formula, space group, case, theory, remark, result, observed
tetragonal Gd3MgH4, #123, -, DFT (r2SCAN), the magnetic order is undecided, net spin moment 1.0 μB per atom, -
tetragonal vanadyl molybdate (VMoO5), #85, bands: r2scan, constrained RPA (on r²SCAN's bands without spin), -, "on-site Coulomb repulsion U in the frontier d bands from constrained RPA 2.1 eV; U/W (cRPA, frontier d bands) 1.98; energy cost of moving an electron between two ions divided by the hopping broadening of its orbitals 2.14", -
tetragonal MgRu2O6, #136, element: Ru, PBEsol+U+V (U and V by linear response), -, largest atomic magnetic moment from PBEsol+U+V 1.43 μB, -
orthorhombic Ca5SiAs2, #63, -, DFT (r2SCAN), -, mass density 2.91 g/cc; decomposition energy (negative if stable) 10 meV/atom; cohesive energy per atom 3.66 eV/atom; D(EF) 0.04 per eV per atom, -
CuScS2, P3m1, -, "HSE06, on r²SCAN+rVV10's cells", -, "strain-induced change in Eg (HSE06, 1% in-plane tension) 83 meV", -
monoclinic CaMn4O8, #12, -, r²SCAN+U, -, decomposition energy (negative if stable) 37 meV/atom, -
cubic K2MoTcO6, #225, -, r²SCAN+U, -, mass density 5.11 g/cc; decomposition energy (negative if stable) 45 meV/atom; D(EF) 0.10 per eV per atom, -
monoclinic La2MgCoO6, #14, -, r²SCAN+U, -, mean atomic volume 12 Å3/atom, -
orthorhombic Cs2VP2, #72, -, hybrid DFT (HSE06), -, ΔHf -0.6 eV/atom, -
tetragonal potassium chromium trifluoride, -, -, DFT (PBE), -, largest atomic magnetic moment 3.04 μB; Js 0.00 T; energy of the lowest non-ferromagnetic order relative to the ferromagnetic state -11 meV per magnetic atom, "KCrF3 (monoclinic perovskite (I112/m), C2/m): ordered moment 3.34 μB (for Cr, 10 K, neutron powder diffraction)"
triclinic Ca2Ti5O12, #2, -, DFT (r2SCAN), -, mass density 4.11 g/cc; cohesive energy per atom 6.56 eV/atom, -
hexagonal CaHSBr, #186, -, G0W0 with the Bethe-Salpeter equation (from r²SCAN), -, calculated optical bandgap at the G0W0/BSE level 5.74 eV; lowest direct excitonic transition energy from G₀W₀ and the Bethe–Salpeter equation 5.74 eV; calculated exciton binding energy Eb accounted for in the optical band gap 1.02 eV, -
monoclinic LiYbSi2O6, #15, -, DFT (r2SCAN), -, ΔHf -3.1 eV/atom, -
cubic rhodium dihydride (RhH2), #225, -, derived from r²SCAN and from the RPA on formation and cohesion (on PBE's orbitals), -, RPA correction to the formation energy 0.14 eV/atom, -
orthorhombic LaHg2F7, #71, -, DFT (r2SCAN), -, mean atomic volume 14 Å3/atom, -
cubic Au4SeS, #215, -, r²SCAN+D4, -, ΔHf 0.0 eV/atom, -